Calculated properties

Crystal; Space group; System; Method; Remark; Result; experiment
ZnAl2CGe; No. 156; -; GGA-PBE; -; "ρ 3.979 g cm⁻³; average nearest-neighbor distance 2.289 angstrom; lattice constant a 3.322 angstrom; c-axis length 8.906 angstrom; average nearest-neighbor distance at the 9-coordinate Zn site 3.126 angstrom"; -
C14 ZrMn2; -; +0.75% [11-20] uniaxial strain; GGA-PBEsol; -; average volume per atom 13.8 Å^3/atom; -
Cu3Bi3Sn2; No. 99; -; r²SCAN; -; average volume per atom 22.7 Å^3/atom; -
Na2HCl; No. 166; under biaxial strain of +1% in the (0001) plane; LDA; -; average volume per atom 17.4 Å^3/atom; -
B2 IrAl; No. 221; -; GGA-PBE; -; average volume per atom 13.7 Å^3/atom; -
ZrO2; P42/nmc; -1.2% biaxial strain in the (001) plane; rigid-ion Morse (force field); "doubtful; without LO-TO splitting"; highest-frequency Γ mode without LO–TO splitting 751 1/cm; unstrained ZrO2 (tetragonal, P42/nmc): highest zone-centre phonon 648 cm⁻¹ (powder, Raman spectroscopy)
BaSrZr2O6; No. 123; at 12 GPa; LDA; doubtful; orientationally averaged effective hole mass (harmonic average) 1.127 mₑ; -
Y4AsO4Cl; No. 10; -0.5% [010] uniaxial strain; RPBE; -; calculated energy gap 1.04 eV; -
PtSe2; P63/mmc; -; vdW-DF-cx; -; average volume per atom 20.9 Å^3/atom; PtSe2 (P-3m1): volume 20.18 Å³/atom (diffraction)
SrYCoO4; No. 65; ordered, space group Amm2, 67% unlike pairs; r²SCAN; doubtful: the run may have ended in a false, metastable or unconverged electronic or spin state; net spin moment 0.28 μ_B/atom; -
Tl3CoMnO8; No. 11; -; r²SCAN; -; largest atomic spin magnetic moment 0.050 μB; -
Al4Zr3C6; R-3m; -; r²SCAN; -; average volume per atom 12.2 Å^3/atom; Al4Zr3C6 (R3m): volume 11.97 Å³/atom (diffraction)
MnRu6Al; No. 123; -; PET-OMat-S (machine-learned potential); without LO-TO splitting; highest-frequency Γ mode without LO–TO splitting 287 1/cm; -
FeCr2Se4; No. 12; under biaxial strain of +1.5% in the (010) plane; LDA; -; average volume per atom 15.2 Å^3/atom; -
η-Cu2In; -; at 5 GPa; GGA-PBEsol; -; average volume per atom 14.1 Å^3/atom; -
Pb3S2Se; No. 71; -0.75% [100] uniaxial strain; PET-MAD-S 1.6 (machine-learned potential); -; average volume per atom 27.6 Å^3/atom; -